orthorhombic VWN$_2$ (Pmn2$_1$), +3% (001) biaxial strain; PBEsol; cell volume per atom 11.4 Å³ per atom
tetragonal ZnCdTe$_2$ (P-4m2), +3.6% (001) biaxial strain; r²SCAN; cell volume per atom 32.3 Å³ per atom
cubic Te (Pm-3m); SevenNet-0 (machine-learned potential); cell volume per atom 32.7 Å³ per atom; vs experiment: Te (P3121): volume 33.94 Å³/atom (diffraction)
cubic HfZrC$_2$ (Fd-3m); PBEsol; cell volume per atom 12.5 Å³ per atom
monoclinic SnGeSi$_2$O$_8$ (C2); PBEsol; cell volume per atom 15.2 Å³ per atom
monoclinic YInGa$_2$Al$_2$N$_6$ (Cm); PBEsol; cell volume per atom 12.7 Å³ per atom
CuPt-ordered InGaSb$_2$, +1% strain applied along the [11-20] axis; PBEsol; cell volume per atom 31.7 Å³ per atom
SrAl2ZrO6 (R32); PET-MAD-S 1.6 (machine-learned potential); cell volume per atom 10.2 Å³ per atom
CsCl-type CoSi; SevenNet-l3i5 (machine-learned potential); cell volume per atom 10.8 Å³ per atom
trigonal GaAlP$_2$ (P3m1), -2.4% (11-20) biaxial strain; PBE; cell volume per atom 20.2 Å³ per atom
hexagonal Pt$_2$Si$_3$ (P6$_3$/mmc); PET-OMat-S (machine-learned potential); cell volume per atom 16.3 Å³ per atom
rhombohedral KSbO$_2$ (R-3m); rev-vdW-DF2; cell volume per atom 16.6 Å³ per atom